| crystal | space group | case | method | result | experiment |
|---|---|---|---|---|---|
| (001)-oriented marcasite chromium diantimonide surface | - | 4.7 Å film | MACE-MPA-0 (machine-learned potential) | surface energy 0.68 J/m2 | - |
| (100)-oriented rutile germanium(IV) oxide surface | P4₂/mnm | 4.4 Å film | DFT-PBEsol | mean distance to the nearest neighbour 1.822 Å; distance between the film's outermost nuclei 4.109 Å; shortest distance between two atoms 1.820 Å | - |
| rhombohedral antimony(III) iodide | - | ultrathin sheet, 1 layer | DFT-HSE06 | theoretical smallest direct gap 2.915 eV | bulk SbI3 (R-3): band gap = 2.3 eV |
| (110)-oriented diamond cubic elemental silicon surface | Fd3̄m | 11.5 Å film, hydrogen-capped | HSE06@PBE | electron affinity 3.44 eV | - |
| TaSiC2 | P63mc | - | DFT-PBE | formation energy -0.02 eV/atom | - |
| HgZnSe₂ | P3m1 | bismuth incorporated on the selenium sublattice (next to 3 Hg and 1 Zn), 1 in 16 | MACE-MPA-0 (machine-learned potential) | substitution energy 1.60 eV | - |
| zinc blende cadmium(II) selenide | F4̄3m | - | PET-MAD-S 1.6 (machine-learned potential) | volume 28.9 Å³/atom | CdSe (P63mc): volume = 28.05 Å³/atom (diffraction) |
| TiNbCo₄ | F4̄3m | neutral cobalt on the titanium site, 24-atom cell, from the pure elements | PET-OMat-S (machine-learned potential) | formation energy 1.07 eV | - |